W2GeSi3 (space group Cmmm), -3% uniaxial strain along [100]
functional: SevenNet-0 (machine-learned potential)
V/N: 14.0 Å³ per atom

Ta₂NbWC₄ (space group P6̄m2), -3% biaxial strain parallel to (0001)
functional: DFT-r2SCAN
V/N: 10.7 Å³ per atom

FeAsO4 (space group Cmcm)
functional: MACE-MPA-0 (machine-learned potential)
V/N: 12.3 Å³ per atom
lab value: FeAsO4 (P21/c): volume = 12.36 Å³/atom (diffraction)

cobalt aluminide (space group P6₃/mmc), without spin polarization
functional: DFT (LDA)
V/N: 11.4 Å³ per atom

Ru5GeSi2 (space group P2/m), -3% biaxial strain in the (100) plane
functional: MACE-MPA-0 (machine-learned potential)
V/N: 13.2 Å³ per atom

ScMn₂AlAs (space group I4mm)
functional: DFT-PBEsol
V/N: 15.3 Å³ per atom

CuInSn₂P₄ (space group I4̄), [001] axis strained uniaxially by +2.4%
functional: DFT-PBEsol
V/N: 23.2 Å³ per atom

BaSrHfTaO₆ (space group F4̄3m)
functional: DFT-PBE
V/N: 14.1 Å³ per atom